First-principles data

rutile VO2 (P42/mnm)
functional: HSE12
highest spin moment of any atom: 0.887 μB

AgCuF6 (R-3), +2.4% biaxial strain in the (11-20) plane
functional: PBEsol+U
remark: doubtful: a missing or small moment may come from starting with too little spin, or none
highest spin moment of any atom: 0.001 μB

FrMnBr$_{2}$Cl (Cmcm)
functional: MGGAC
remark: not the ground state
highest spin moment of any atom: 4.575 μB

ilmenite nickel titanium trioxide, uniaxial strain ε = -0.5% along [0001]
functional: PBEsol
remark: not the ground state
highest spin moment of any atom: 1.504 μB
E(ε) − E(0): 0.158 meV/atom
tension-positive uniaxial stress: -1.027 GPa
measured: unstrained NiTiO3 (ilmenite, R-3): ordered moment = 2.25 μB (for Ni)

DyAg3Ga2 (P6/mmm), with the lattice vectors of DyCu3Ga2
functional: r2SCAN
highest spin moment of any atom: 4.681 μB

Rb4RuO4 (C2/m)
functional: r2SCAN
highest spin moment of any atom: 1.129 μB

TbAgTe$_{2}$ (P$\bar{4}$2$_{1}$m), 1.5 GPa
functional: PBEsol
highest spin moment of any atom: 5.802 μB

ZrMn$_{2}$O$_{6}$ (P$\bar{3}$1m), 10 GPa
functional: HSE06
remark: not the ground state
highest spin moment of any atom: 2.670 μB

HfVSi$_{2}$O$_{7}$ (C2), 4.5 GPa
functional: PBEsol+SOC
highest spin moment of any atom: 2.570 μB
maximum absolute m$_{orb}$ over all atomic sites: 0.047 μB

CuAgS$_{4}$O$_{10}$ (P$\bar{1}$), in the CuAgSe$_{4}$O$_{10}$ lattice
functional: HLE16
highest spin moment of any atom: 0.005 μB

TiNiGe (P$\bar{6}$m2), in the TiIrGe lattice
functional: r²SCAN+rVV10
remark: doubtful
highest spin moment of any atom: 0.123 μB

Cs$_{2}$MoF$_{5}$ (P4/mmm)
functional: TASK
remark: not the ground state
highest spin moment of any atom: 2.683 μB

MoVTe$_{4}$ (P$\bar{6}$m2), -4.5% [1$\bar{1}$00] uniaxial strain, lateral dimensions fixed
functional: B3LYP
highest spin moment of any atom: 1.288 μB

CrTi$_{2}$SiC$_{4}$ (P3m1)
functional: LDA
highest spin moment of any atom: 1.450 μB

Y2LuFeO (P4/mmm), at 15 GPa
functional: HSE06
highest spin moment of any atom: 3.065 μB

stannite Ag$_{2}$CoSnS$_{4}$, +0.8% (100) biaxial strain
functional: vdW-DF
highest spin moment of any atom: 2.256 μB

Cu$_{2}$MoBr$_{6}$ (R$\bar{3}$), -2.4% (0001) biaxial strain
functional: HSE06+D3(BJ)
highest spin moment of any atom: 1.664 μB
E(ε) − E(0): 7.596 meV/atom
⟨σ$_{∥}$⟩ (tension positive): -2.216 GPa

CuCd2Zn3O6 (R3)
functional: PBEsol+SOC
highest spin moment of any atom: 0.553 μB
maximum absolute m$_{orb}$ over all atomic sites: 0.120 μB

Ba$_{2}$RuTlO$_{6}$ (Fm$\bar{3}$m)
functional: optB88-vdW
remark: not the ground state
highest spin moment of any atom: 1.784 μB

Ba2LaO6Ru (P-1)
functional: vdW-DF-cx
remark: not the ground state
highest spin moment of any atom: 1.863 μB
measured: ordered moment = 1.96 μB (powder, for Ru, neutron diffraction)

MnGa$_{2}$Se$_{4}$ (manganese selenogallate) (I$\bar{4}$), -1.2% (001) biaxial strain
functional: r2SCAN
highest spin moment of any atom: 4.421 μB
E(ε) − E(0): 1.067 meV/atom
⟨σ$_{∥}$⟩ (tension positive): -0.583 GPa
measured: unstrained MnGa2Se4 (I-4): ordered moment = 4.8 μB (for Mn, neutron powder diffraction at 4.2 and 3 K)

CdCrF$_{6}$ (R$\bar{3}$)
functional: vdW-DF-cx
highest spin moment of any atom: 1.817 μB

TaV2MoO6 (R3), at 7.5 GPa
functional: r²SCAN+rVV10
remark: doubtful
highest spin moment of any atom: 1.995 μB

FePb$_{3}$SeTe$_{3}$ (R3m)
functional: r²SCAN+rVV10
remark: not the ground state
highest spin moment of any atom: 3.496 μB